HSEsol run on wurtzite CuCl finished: calculated band gap = 2.32 eV; vs lab value: CuCl (F-43m): band gap = 3.4 eV
GGA-PBEsol run on CoPdSi₄ (cobalt palladium silicide) in P4/mmm, #123 finished: energy of formation = -0.45 eV/atom
GGA-PBE run on TiHfPbSrO₆ in Pmmm, #47 finished: volume = 13.3 Å³/atom
DFT-LDA run on Pt7Ge2Si2 in P3m1 finished: calculated band gap = 0.00 eV
PBEsol+D3(BJ) run on ordered AlSe₀.₂₅S₀.₇₅ in P3m1, #156 finished: mean electron mass = 0.50 m_e
r2SCAN meta-GGA run on TiSi₂ (titanium silicide) in Fm3̄m, #225 finished: net moment = 0.25 μB/atom
r2SCAN meta-GGA run on Ge₂Si in I4̄m2, #119, -1% (110) biaxial strain finished: strain normal to the (110) plane = 0.707 %
GGA-PBE run on ZrRuPtSi2 in I-4m2 finished: bulk modulus = 193 GPa